We ran DFT-r2SCAN on barium thiosilicate in P2_1/m and found that its heat of formation is -1.90 eV atom⁻¹.
When Ca3Ir2Ge2 in Pbcm is calculated with DFT-r2SCAN, the heat of formation is -0.77 eV atom⁻¹.
We ran DFT-r2SCAN on La8Ir24Ga15Al in Cmm2 and found that its heat of formation is -0.76 eV atom⁻¹.
We ran DFT-r2SCAN on Mo15N16 in Cm and found that its heat of formation is -0.50 eV atom⁻¹.
When ordered SiTe0.25Se0.75 in Pmn2_1 is calculated with r2SCAN+rVV10, the heat of formation is 0.16 eV atom⁻¹.
We ran DFT-r2SCAN on perovskite-type YRh3B and found that its heat of formation is -0.83 eV atom⁻¹.
We ran DFT-r2SCAN on Lu6Co2In in Immm and found that its heat of formation is -0.26 eV atom⁻¹.
When monoclinic arsenic triselenide in P2_1/c is calculated with r2SCAN+rVV10, the heat of formation is -0.14 eV atom⁻¹. Experimentally, As2Se3 (P21/c) has a formation enthalpy of -85.9 kJ/mol, or -0.178 eV per atom (at 298 K, by fluorine combustion calorimetry).
When ZrTi5ON5 in Cm (NSP calculation) is calculated with DFT-r2SCAN, the heat of formation is -2.05 eV atom⁻¹.
When Be16OSe8S7 in I-42m is calculated with r2SCANh, the heat of formation is -1.14 eV atom⁻¹.
We ran DFT-HSE06 on La3PaO7 in Cmcm and found that its heat of formation is -3.71 eV atom⁻¹.
When Ba3SrTi4O12 in I4mm is calculated with r2SCANh, the heat of formation is -3.44 eV atom⁻¹.
We ran DFT-r2SCAN on ScPdAg2 in I4/mmm and found that its heat of formation is -0.46 eV atom⁻¹.
When ThCo2Sn2 in P4/nmm is calculated with DFT-r2SCAN, the heat of formation is -0.26 eV atom⁻¹.
When Zn2Al3CrO8 in R-3m is calculated with DFT-HSE06, the heat of formation is -2.62 eV atom⁻¹.
We ran DFT-r2SCAN on Ni6AlSi in P4/mmm and found that its heat of formation is -0.43 eV atom⁻¹.
We ran DFT-r2SCAN on Co3Be5 in Im-3m and found that its heat of formation is -0.21 eV atom⁻¹.
When NiRh3B3 in Pnma is calculated with DFT-r2SCAN, the heat of formation is -0.29 eV atom⁻¹.
When LiPb11Sn4Te16 in Cm (NSP calculation) is calculated with HSEsol, the heat of formation is -0.41 eV atom⁻¹.
When LaZrSbO6 in P312 is calculated with DFT-r2SCAN, the heat of formation is -2.92 eV atom⁻¹.
When ScHf3 in P6_3/mmc is calculated with DFT-r2SCAN, the heat of formation is 0.01 eV atom⁻¹.
When Ti2BN in Cmcm is calculated with r2SCAN+rVV10, the heat of formation is -1.49 eV atom⁻¹.
When tin ditelluride in I4/mcm is calculated with r2SCAN+rVV10, the heat of formation is -0.11 eV atom⁻¹.
When Sr24Hf5ZrO36 in P-3 is calculated with DFT-r2SCAN, the heat of formation is -3.21 eV atom⁻¹.